Simulation summary

At the DFT (PBEsol) level, ZrBeSi (No. 194) (+1.5% equibiaxial strain in (10-10), other strain components zero) (remark: without LO-TO splitting) shows a highest-frequency Γ mode without LO–TO splitting of 661 cm^-1. According to DFT (PBE), a two-dimensional crystal of Ge2AsP (biaxial in-plane strain ε = +4.5%) (remark: doubtful) has an E_vac − E_CBM of 4.32 eV. According to DFT-LDA, ZnLiAl (No. 99) has a near-Fermi-level density of states (DOS, window half-width ≈ 0.2 eV) of 0.348 states/eV per atom and a mean Fermi speed of 9.163 10⁵ m/s. At the DFT (PBEsol) level, KNaBiNbO6 (No. 47) shows a formation energy of -1.82 eV/atom. According to SevenNet-l3i5+D3(BJ) (machine-learned potential), InGaS2 (No. 160) (remark: without LO-TO splitting) has a highest-frequency Γ mode without LO–TO splitting of 312 cm^-1. According to DFT (PBEsol), SrPbHf2O6 (No. 123) has a formation energy of -3.05 eV/atom. At the AM05 level, rutile niobium dioxide (under 6 GPa pressure) shows an average volume per atom of 11.4 A^3/atom. Experiment gives NbO2 (I41/a) at ambient pressure a volume of 11.72 Å³/atom (diffraction). According to RPBE, TaNbO5 (No. 26) has a calculated E_g of 2.69 eV.